Calculated properties

Cd1 O4 Zn3 (#115) was studied in MS1, where its calculated Eg^dir equals 0.478 eV. Experimentally, Cd1 O4 Zn3 (alloy, P63mc) has a band gap of 2.46 eV (film, near-band-edge luminescence).

Within DFT-r2SCAN, Ag1 Au1 O2 (#63) (in the NaAuO2 lattice) (remark: doubtful: the gap is so narrow that the bands may be crossed or inverted) is found to have a calculated Eg^dir of 0.818 eV.